First-principles data

- Bi<sub>3</sub>SbO<sub>7</sub> (P-1, triclinic): r²SCAN calculated density 8.65 g/cm³, decomposition energy ΔE<sub>d</sub> (compound minus competing phases) -13 meV atom⁻¹, cohesive energy per atom 4.09 eV per atom
- Pt<sub>5</sub>Te<sub>4</sub> (P2<sub>1</sub>/c, monoclinic): r²SCAN V/N 21.9 Å³/atom
- LiMgAs (F-43m): r²SCAN+rVV10 magnetic moment 0.00 Bohr magnetons per atom
- Zn2AlO2N (Cmc21): DD-r²SCANH with spin-orbit coupling bandgap difference (lowest direct − fundamental, DD-r2SCANH) 0.00 eV
- GeO<sub>2</sub> (P4<sub>2</sub>/mnm, tetragonal), temperature: 300, grain: 20: Boltzmann equation in PET-MAD, on a structure that the potential relaxed and DFT didn't directionally averaged lattice contribution to the thermal conductivity at 300 K (MLFF + BTE) 44.18 W m-1 K-1, κ<sub>L</sub> along the highest-κ<sub>L</sub> direction (BTE, MLIP, 300 K) 58.27 W m-1 K-1, lowest principal lattice thermal conductivity (LTC) at 300 K from a phonon BTE calculation with a machine learning potential (MLP) 37.14 W m-1 K-1, lattice thermal conductivity anisotropy ratio κ<sub>max</sub>/κ<sub>min</sub> at 300 K (BTE, machine-learned potential) 1.57, isotropic average of κ<sub>l</sub> at 300 K in the absence of isotopic disorder (MLFF-based Boltzmann transport calculation) 46.61 W m-1 K-1, MLIP-BTE average phonon linewidth normalized by frequency at 300 K 0.87 % [observed: GeO2 (P42/mnm): thermal conductivity 52.9 W/(m K) (film, 1100 nm, along c, 300 K, time-domain thermoreflectance)]
- LiAu<sub>3</sub>Sn<sub>4</sub> (P6<sub>3</sub>mc, hexagonal): r²SCAN calculated density 9.71 g/cm³, decomposition energy ΔE<sub>d</sub> (compound minus competing phases) -22 meV atom⁻¹, cohesive energy per atom 3.36 eV per atom, D(E<sub>F</sub>) 0.27 per eV per atom
- SrGe<sub>4</sub>O<sub>9</sub> (P321, trigonal): r²SCAN κ-weighted median phonon MFP (r2SCAN, BTE, 300 K) 4.3 nm, four-phonon contribution to the total scattering rate of heat-carrying phonons at 300 K (BTE, r2SCAN) 11.8 %
- Ca<sub>3</sub>SbBO<sub>3</sub> (P6<sub>3</sub>/mmc, hexagonal): DD-r²SCANH with spin-orbit coupling bandgap difference (lowest direct − fundamental, DD-r2SCANH) 0.42 eV
- LiNiO<sub>2</sub> (C2/m, monoclinic), bands: r2scan, kelvin: 600: r²SCAN+DMFT on the frontier bands at 600 K, paramagnetic single-axis long-lived local moment of the paramagnetic phase with the frontier bands treated in DMFT 1 μ_B
- V<sub>4</sub>AlSn (P3m1, trigonal): r²SCAN magnetic moment 0.24 Bohr magnetons per atom
- Li<sub>2</sub>Ti<sub>4</sub>O<sub>9</sub> (P-3c1, trigonal): r²SCAN r2SCAN-BTE phonon thermal conductivity at 300 K, maximised over all directions 4.27 W m-1 K-1
- NaFeO2 (I-42d): r²SCAN+U compression modulus 73 GPa
- Cs<sub>2</sub>Cd<sub>3</sub>Te<sub>4</sub> (Ibam, orthorhombic): r²SCAN+rVV10 modulus of elasticity in shear 10 GPa, elastic modulus (E) 26 GPa
- MgZr<sub>3</sub> (Pm-3n, cubic), (211) face: r²SCAN electron work function 3.62 eV
- PbCr<sub>2</sub>SeO<sub>8</sub> (Cmmm, orthorhombic): r²SCAN+U ΔE<sub>f</sub> -1.41 eV per atom
- Hg<sub>5</sub>Ga<sub>2</sub>S<sub>8</sub> (I-4m2, tetragonal): AMSET (on r²SCAN's bands) electron mobility (μ<sub>e</sub>) in the PD 166.8 cm²/(V s), hole mobility in the photodiode 7.5 cm²/(V s)